First-principles data

Formula; Space group; System; Method; Remark; Calculated bandgap energy [eV]; observed
GaBNP; No. 26; constrained to the AlBNP lattice; r2SCAN+rVV10; -; 0.3; -
Cs2RbIrH6; No. 225; -; DD-RSH-CAM; -; 5.9; -
AgZn2AlS4; No. 121; -; r2SCAN+D4; -; 2.5; -
Mg3Ir2RhGa3; No. 189; -; vdW-DF-cx; -; 0.0; -
Li2TlAsI6; No. 148; [0001] axis strained uniaxially by +1%; HSE06; -; 2.7; -
Ag4Al; No. 12; -; SCAN; -; 0.0; -
BaNi2P2; I4/mmm; -; optPBE-vdW; -; 0.0; band gap = 0 eV (122 type, a metal, no gap)
M'-yttrium tantalate; No. 13; -; PBEsol; -; 4.0; band gap = 5.1 eV (powder, absorption edge and luminescence excitation)
Sr2IrRhN2; No. 47; -; HISS; -; 0.0; -
Rb2ZrBr6; I4/m; -; GW (G0W0@HSE06); -; 5.3; -
Ba2CaO3; C2/c; +1.2% shear strain between [001] and [010]; DD-r2SCANH; -; 5.7; -
Ag2In; No. 59; -; mBEEF; -; 0.0; -
ScNiSn; No. 186; -; HSE06; -; 0.0; -
Li2BaSbP; No. 107; constrained to the Li2BaAsP lattice; HSE06; -; 0.5; -
Rb2CsIrO6; No. 225; -; HSE06; -; 1.5; -
H6O2ICl; R3m; -3% biaxial strain in the (0001) plane; LDA; doubtful: it relaxed to a cell whose proportions differ from the given one's by over 8%; 4.5; -
Au2CdSiTe4; No. 82; -; TPSSh; -; 0.4; -
ordered Mg0.5Cd0.5S; No. 160; +1.5% biaxial (0001) strain at constant perpendicular cell length; DD-PBE0; -; 3.2; -
PtPd3Mn4; No. 139; [100] axis strained uniaxially by -3.6%; r2SCAN; -; 0.0; -
Cu5InAl4; P4/mmm; -; HSE06; -; 0.0; -
Sr2MnZnO2S2; No. 8; -; PBEsol; -; 1.2; -
BaHfP2O8; No. 164; +1.5% biaxial (0001) strain at constant perpendicular cell length; HSE06; -; 6.0; -
Y3LuCo4C4; No. 121; -; r2SCAN; -; 0.0; -
Si3Ge2Sn; No. 119; [001] axis strained uniaxially by -1.2%; B3LYP; -; 1.3; -
wurtzite aluminum antimonide; No. 186; -; DD-r2SCANH; -; 1.7; AlSb (F-43m): band gap = 1.65 eV (300 K)
Cd8S6SeTe; R3m; +1% uniaxial strain along [0001]; HSE06; -; 0.5; -
Si5C; No. 119; constrained to the Ge5C lattice; PBEsol; -; 0.0; -
ordered In0.4Ga0.6P; No. 160; -; HSE06; -; 1.6; In0.4Ga0.6P (alloy, F-43m): optical gap = 1.85 eV (continuous film 3-3.5 nm thick on GaP(111), ion-implanted and annealed, light absorption edge extrapolation)
ordered Cd0.25Hg0.25Zn0.5Se; No. 111; constrained to the CdHgZn2S4 lattice; SG4; -; 0.7; -
Ti3O; No. 167; -; r2SCAN+D3(BJ)-ATM; -; 0.0; -
SrCdCu4O6; No. 25; +3.6% biaxial (001) strain at constant perpendicular cell length; HSE06; -; 0.0; -
gold(III) bromide; No. 2; under 4.5 GPa pressure; DD-RSH-CAM; -; 1.4; -